formula & space group & functional & bulk modulus B$_0$ [GPa] & experiment \\
\hline
hexagonal lanthanum sesquioxide & P-3m1 & r2SCAN+rVV10 & 125 & bulk modulus 102 GPa (powder, high-pressure X-ray diffraction) \\
Y13Co2 & P-1 & r²SCAN & 39 & - \\
Mn4Rh3Ga2 & P-1 & r²SCAN & 136 & - \\
tetragonal Ru1 Zr2 & P4/mmm & r²SCAN & 141 & - \\
cubic scandium dodecaboride & - & GGA-PBEsol & 224 & - \\
monoclinic Al4 O7 Sn1 & C2/c & r2SCAN+rVV10 & 120 & - \\
rhombohedral Cd1 Mg1 O6 Ti2 & R3 & r²SCAN & 171 & - \\
hexagonal Ir2 La1 P1 & P6$_2$22 & r²SCAN & 182 & - \\